MgSSe in #31 by r²SCAN+rVV10 => volume 21 Å^3/atom
B2Li3O6Sc in #147 by r²SCAN => E_f -2.8 eV/atom
Heusler Pt2ScSn by GGA-PBEsol => crystal density 13.21 g/cm3, N(EF) 0.50 per eV per atom
AlPPd5 in #123 by r²SCAN => net spin moment 0.0 μ_B/atom
AgKO4Sc2 in #164 by DD-r²SCANH with spin-orbit coupling => DD-r2SCANH minimum direct gap minus fundamental gap 0.13 eV
AgFeS2 in #122 by r²SCAN => E_f -0.4 eV/atom
K3Al2As3 in P21/m by r²SCAN+rVV10 => net spin moment 0.0 μ_B/atom
ordered Cd0.5Zn0.5GeO3 in #15 by r²SCAN => crystal density 5.84 g/cm3, energy above the lowest-energy combination of other phases 13 meV per atom, cohesive energy (E_coh) 4.43 eV/atom
HLiO4W in #2 by an optimally tuned hybrid with spin-orbit coupling => computed energy gap 5.4 eV
CaF6LaNa in #143 by DD-r²SCANH with spin-orbit coupling => computed energy gap 12.8 eV
BiI3 in #63 by r²SCAN+rVV10 => volume 40 Å^3/atom; vs measured: BiI3 (R-3): volume = 42.23 Å³/atom (diffraction)
Ca6SiN2Se in Cmmm by r²SCAN => crystal density 2.88 g/cm3, energy above the lowest-energy combination of other phases -17 meV per atom, cohesive energy (E_coh) 4.09 eV/atom
K2S4Se in #12 by r²SCAN+rVV10 => volume 25 Å^3/atom
B4Li3Mg in #187 by r²SCAN => logarithmic average phonon frequency ω_log in r2SCAN 51.7 meV, clean-limit London penetration depth (r2SCAN) 47 nm, r2SCAN superconducting coherence length in the clean limit 123 nm, superconducting gap variation over the Fermi surface (r2SCAN) 232 %, λ⟨ω²⟩ (r2SCAN) 2104 meV²
GaS2Y in #166 by r²SCAN+rVV10 (remark: without LO-TO splitting) => highest phonon wavenumber at q = 0 (without LO–TO splitting) 265 cm⁻¹
AlNbO4 in #109, temperature: 300 by r²SCAN => Γ_4ph/Γ_total of heat-carrying phonons at room temperature (r2SCAN, BTE) 12 %, mean free path above which phonons carry half of the heat at room temperature (Boltzmann transport, r²SCAN) 10.7 nm
PbSeO4 in Pmn21 by r²SCAN => crystal density 5.97 g/cm3, energy above the lowest-energy combination of other phases 31 meV per atom, cohesive energy (E_coh) 3.80 eV/atom; vs measured: PbSeO4 (α, P21/c): density = 6.49 g/cm³ (X-ray powder diffraction)
InSn2Br5 in I4/mcm by r²SCAN => DOS effective mass of electrons mde 1.285 m_0, electron effective mass in the lightest direction 0.31 m_0, energy of the next band above the CBM at the same k-point, relative to the CBM 0.74 eV, hole density-of-states effective mass 4.647 m_0, hole effective mass in the lightest direction 1.039 m_0, highest hole effective mass in any crystal direction 1.619 m_0
CsTeSe in Cm by r²SCAN+rVV10 => E_f -0.8 eV/atom
HfPb3Se7Si in #173 by r²SCAN => volume 28 Å^3/atom
CuTe2Y in #10 by HSE06+D3 => net spin moment 0.0 μ_B/atom
Al3Li in #194 by r²SCAN => electrical resistivity of a square nanowire 8 nm wide at room temperature (r2SCAN) 11.9 micro-ohm cm
BaCrSe2 in #63 by r²SCAN => volume 29 Å^3/atom
LiSbSi in #216 by r²SCAN => net spin moment 0.0 μ_B/atom
Cd5O7Rb4 in #15 by r²SCAN => E_f -1.2 eV/atom
OsPTh in #109 by r²SCAN => E_f -1.0 eV/atom
SrBi2O6 in P-31m by DD-r²SCANH with spin-orbit coupling => DD-r2SCANH minimum direct gap minus fundamental gap 0.11 eV
Al6BaGe2 in #123, wavelength: 354, thickness: 10 by r²SCAN, for the best-conducting or the mean polarisation => energy of the first plasmon for the polarisation of highest conductivity or averaged over polarisations 13.18 eV
Cl3ScY in #12, gap: own, wavelength: 1550, thickness: 500 by r²SCAN+rVV10 with independent particles and r²SCAN+rVV10's gap, where absorption reaches 1 per μm (remark: by direct transitions alone, 0.10 eV above the indirect gap) => photon energy at α = 1 × 10⁴ cm⁻¹ 0.97 eV
GeO2 in #119, gap: G0W0 by the Bethe-Salpeter equation (on r²SCAN's bands, from G0W0's gap) => computed energy of the lowest optically active exciton (with Eg from G0W0) 6.26 eV
Al8CuPt3 in #123 by r²SCAN => computed energy gap 0.0 eV
AuGaO3 in #51, gap: HSE06, wavelength: 589, thickness: 500 by an independent-particle absorption spectrum with spin-orbit coupling (PBE, with HSE06's shift) => Abbe number including spin–orbit coupling 9.7